Computed values

| Crystal | Space group | System | Theory | Remark | Result | observed |
|---|---|---|---|---|---|---|
| monoclinic FeSiB (001) | C2/m | top layer Si, then Fe | r2SCAN meta-GGA | - | work function 4.72 eV | - |
| trigonal Ge3SiO8 | P3221 | F at the O position (FO), site 6c at 0.19 0.55 0.92, in the growth that favours it most | r2SCAN with HSE06 band edges | - | defect formation energy of the +1 charge state for EF at the valence band edge -2.45 eV; defect formation energy of the 0 charge state for EF at the valence band edge 1.93 eV; defect formation energy of the -1 charge state for EF at the valence band edge 5.51 eV | - |
| tetragonal PbTiO3 | P4mm | Ti vacancy | HSE06 hybrid DFT | - | (4+/3+) thermodynamic transition level above the valence band edge 0.03 eV; (4+/3+) thermodynamic transition level below the conduction band edge 3.09 eV; (3+/+) thermodynamic transition level above the valence band edge 0.05 eV; (3+/+) thermodynamic transition level below the conduction band edge 3.07 eV; (+/0) thermodynamic transition level above the valence band edge 0.23 eV; (+/0) thermodynamic transition level below the conduction band edge 2.90 eV | - |
| Mg3BN3 | P4/mmm | B vacancy | r2SCAN with HSE06 band edges | further charges may be stable | (+/−) thermodynamic transition level above the valence band edge 0.14 eV; (+/−) thermodynamic transition level below the conduction band edge 1.12 eV | - |
| tetragonal NiLaSb2 (001) | P4/nmm | top layer a half-occupied layer of Sb, then La | r2SCAN meta-GGA | - | surface energy σ 0.82 J/m^2 | - |
| stannite Cu2CdSiTe4 | I-42m | Cd on Cu's site, in the growth that favours it most | r2SCAN+rVV10 with HSE06 band edges | - | defect formation energy with EF halfway between the VBM and CBM 0.73 eV | - |
| Zn3P2S8 | P-4n2 | S vacancy, site 8i at 0.03 0.24 0.37, in the growth that favours it most | r2SCAN with HSE06 band edges | further charges may be stable | defect formation energy with EF halfway between the VBM and CBM 1.35 eV | - |
| monoclinic ZnGaInO4 | P2/m | Ga–Sn defect pair (GaZn–SnIn), an ordered alloy | HSE06 hybrid DFT | - | association energy for p-type limit, EF = Ev (isolated defects minus complex) -0.33 eV; association energy for EF = Ev + Eg/2 (isolated defects minus complex) -0.33 eV; association energy for n-type limit, EF = Ec (isolated defects minus complex) -0.33 eV; association energy for neutral pair from neutral constituents (isolated defects minus complex) -0.33 eV | - |
| rhombohedral IrY3O6 | R-3 | C at the O position (CO), site 18f at 0.03 0.2 0.89, in the growth that favours it most | r2SCAN with HSE06 band edges | - | defect formation energy of the -2 charge state for EF at the valence band edge 11.51 eV | - |
| SnB4O7 | Pmn21 | Cl on O's site, site 2a at 0 0.77 0.34 | r2SCAN with HSE06 band edges | further charges may be stable | no-phonon line energy for hole trapping by the defect in charge state 0 4.19 eV; E_rel (h⁺ capture at q = 0) 1.55 eV; average phonon energy ⟨ħω⟩ for hole trapping at a defect of charge 0 57 meV; Huang–Rhys factor (lower bound) for hole capture in the 0 charge state 27.1; classical activation energy for non-radiative capture of a hole by the defect with charge 0 1.13 eV; peak emission energy Eem for hole capture at charge 0 (if radiative) 2.64 eV | - |
| hexagonal FeInO3 | P63/mmc | (10-11) surface, ending in half a plane of O over half a plane of FeO, half a plane of In, half a plane of FeO, half a plane of O and In | r2SCAN+U | - | Fe magnetic moment (topmost sites, within atomic spheres) 3.71 μB | - |
| rhombohedral MoTeO6 | R-3 | Sb at the Te position (SbTe), in equilibrium with the phases into which the crystal would decompose | r2SCAN with HSE06 band edges | - | defect formation energy of the +2 charge state for EF at the valence band edge -0.24 eV; defect formation energy of the -1 charge state for EF at the valence band edge 2.49 eV | - |
| alpha-quartz SiO2 | - | C–F defect pair (C_Si–F_i) | HSE06 hybrid DFT | C_Si–F_i(0) can rearrange into a lower defect; C_Si–F_i can rearrange into a lower defect; F_i can rearrange into a lower defect | association energy for EF = Ev + Eg/2 (isolated defects minus complex) -0.81 eV; association energy for neutral pair from neutral constituents (isolated defects minus complex) 1.04 eV | - |
| orthorhombic CdHoCsTe3 | Cmcm | Cd vacancy (VCd) | r2SCAN+rVV10 with HSE06 band edges | - | zero-phonon transition energy for electron capture by the q = -1 defect 1.43 eV; reorganisation energy λ for electron capture by a centre of charge -1 0.56 eV; ⟨ħω⟩ (e⁻ capture, initial q = -1) 10 meV; lower bound on the HR factor for electron capture at charge -1 53.4; classical electron capture barrier for charge state -1 0.34 eV; peak emission energy Eem for electron capture at charge -1 (if radiative) 0.87 eV | - |
| hexagonal Ti3SiN2 | P63/mmc | La in dilute solid solution | r2SCAN meta-GGA | it replaces Ti; with a chemical potential of -1.54 eV for the replaced atom | solution energy relative to the elemental solute 1.96 eV | - |
| orthorhombic InAgS2 | - | - | r2SCAN meta-GGA | - | volume 24.6 Å3/atom | volume = 24.22 Å³/atom (diffraction) |